Lattice constant a: theory against experiment

### PrCu9Cd2 (P4/mbm)
| source | value | notes |
|---|---|---|
| lab | 8.49 Å | single crystal, single-crystal X-ray diffraction |
| PBEsol | 8.302 Å | calculated |

### Ba2NiTeO6 (R-3m)
| source | value | notes |
|---|---|---|
| lab | 5.797 Å | diffraction |
| PBE+U | 5.863 Å | calculated |

### filled β-cristobalite-type CsTaN2 (Fd-3m)
| source | value | notes |
|---|---|---|
| lab | 8.743 Å | - |
| lab | 8.779 Å | 293 K, powder X-ray diffraction |
| HSE06 | 8.882 Å | calculated |

### TbNi2P2 (I4/mmm)
| source | value | notes |
|---|---|---|
| lab | 3.869 Å | - |
| PBEsol | 3.804 Å | calculated |